Computed values

formula  symmetry  case  functional  theoretical electronic band gap [eV]  lab value
Al3BN4  Pm  -  GGA-PBEsol  4.3  -
Ti2CrN3  P-3m1  uniaxial [0001] strain of +4.5%, laterally clamped  GGA-PBE  0.0  -
cubic SrTiO3  -  -  WC  1.9  band gap 3.2 eV (bulk)
HfSSe  P3m1  at 2 GPa  PBE+D3(BJ)  0.4  -
ordered Ga0.25Sc0.75N  P-6m2  -  HSE  2.3  -
ScNbAs2  P-6m2  -  HSE  0.0  -
InAl2Bi3  P3m1  -  B3PW91  0.0  -
B2NP  R3m  -2.4% biaxial strain in the (0001) plane, other dimensions held  LDA  0.0  -
WSTe  P63mc  -  GGA-PBE  0.5  -
ZrTi2PtSi4  Pm  biaxial ε∥ = -1.5%, (001) plane  WC  0.0  -
RhCu2Al  P4/mmm  -  revTPSS  0.0  -
ScSbSeTe2  R3m  -  PBE+D3(BJ)  0.0  -
Mo2Ni3P  P63/mmc  biaxial ε∥ = -0.75%, (10-10) plane  LDA  0.0  -
NbZr3Si4  Pmmm  on the lattice of NbTi3Si4  r²SCAN  0.0  -
BiRuO3  R3c  -  AM05  0.0  -
ordered InSe0.5S0.5  -  free-standing 2D crystal  GGA-PBE  1.5  -
VNbAs2Cl2  P2/m  -  GGA-PBEsol  0.0  -
Mn2AlNbS6  R3  using the Cd2AlNbS6 cell parameters  GGA-PBEsol  0.0  -
Mg4SSeTe2  Pm  Pm ordered phase, 46% dissimilar pairs  HSE06@PBE  2.4  -
ordered In0.25Al0.75N  P3m1  -  PBE0@PBE  3.3  -
Sc2GaAlO6  Cm  -2% strain applied along the [010] axis  GGA-PBE  2.9  -
Cr3Se4  C2/m  FM  HSE  0.0  -
NbTa5IrPt  Pmm2  -  TPSS  0.0  -
InGaAl8P10  Cm  -  HSE06@PBE  2.2  -
Cu3Au-type PdCu3  -  -  LDA (VWN)  0.0  PdCu3 (Fm-3m): band gap 0 eV (a metal, no gap)
LiBi  P4/mmm  at 1 GPa  GGA-PBEsol  0.0  LiBi (α, L1_0, P4/mmm) at ambient pressure: band gap 0 eV (a metal, no gap)
NbSeI2  -  free-standing 2D crystal  HSE  1.4  -
CsLiCrO4  F-43m  -1.5% biaxial strain in the (111) plane  GGA-PBE  2.8  -
ordered Ge0.5Si0.5O2  Cmmm  -  revTPSS  3.1  -
GeSb2Te4  -  free-standing 2D crystal, uniaxial strain εyy = +0.5%, y in-plane and ⊥ shortest lattice vector  HSE06@PBE  0.6  -
cubic BaZrO3  Pm-3m  on the lattice of PbZrO3  HSE  4.6  unstrained BaZrO3 (Pm-3m): band gap 4.93 eV (powder, diffuse reflectance)
Ti2Fe4SnC  P4/mmm  biaxial ε∥ = -2.4%, (100) plane  GGA-PBE  0.0  -